Simulation summary

Nb2Re7 [P-3m1, No. 164] by HSE -> DOS within ~0.2 eV of E_F 0.590 states/eV per atom
SbICl6 [P-42_1m, No. 113] by HSE06+D3 (remark: doubtful) -> hole conductivity effective mass (directional harmonic mean) 5.838 mₑ
AuNiS2 [P2/c] by r²SCAN -> volume per atom 17.0 A^3/atom
IrCu4Ag [P3m1, No. 156], [11-20] axis strained uniaxially by +3% by r²SCAN -> E_strain 4.350 meV/atom, stress along the uniaxial loading direction (positive for tension) 3.806 GPa
fergusonite yttrium niobate [C2/c, No. 15], [100], [010] shear strain component = +1.12% by HSE -> effective mass of electrons 1.28 mₑ
C6Cl2N2S4 [P2_1/c, No. 14], -1.2% (001) biaxial strain by HSE06+D3 -> unit cell dimension a 3.935 Å, lattice constant b 8.030 Å, c lattice constant 15.62 Å, crystal density 2.024 g/cc, average distance from each atom to its closest neighbor 1.480 Å, minimum first-shell coordination distance d_min of Cl 1.701 Å; vs measured: C6Cl2N2S4 (P21/c): a = 3.85, b = 7.958, c = 15.528 Å (293 K, X-ray diffraction, on the paper's own axes)
TiTa2NiAl8 [Pmm2, No. 25] by GGA-PBEsol -> formation energy per atom -0.29 eV/atom
Li7Cu [Cmmm, No. 65] by DFT-LDA (remark: doubtful: it includes the strain energy of another functional's geometry) -> formation energy per atom 0.02 eV/atom
silicon diselenide [P2_1/c, No. 14] by rev-vdW-DF2 -> theoretical bandgap energy 2.13 eV; vs measured: SiSe2 (phase not stated): band gap 2.4 eV
CoNi5 [P4/mmm, No. 123], ε_biax = +1.5% in the (001) plane, all other strains zero by AM05 -> theoretical bandgap energy 0.00 eV
RbLiAgF6 [P-31c, No. 163] by WC -> theoretical bandgap energy 0.00 eV
V6SnGe [Pm-3, No. 200] by SevenNet-0 (machine-learned potential) -> Hill-averaged shear modulus G_H 48.43 GPa, VRH-averaged elastic modulus E 132.2 GPa, elastic modulus C11 220.3 GPa, elastic modulus C12 134.2 GPa, elastic modulus C44 52.37 GPa, polycrystalline Poisson's ratio ν (Hill average) 0.365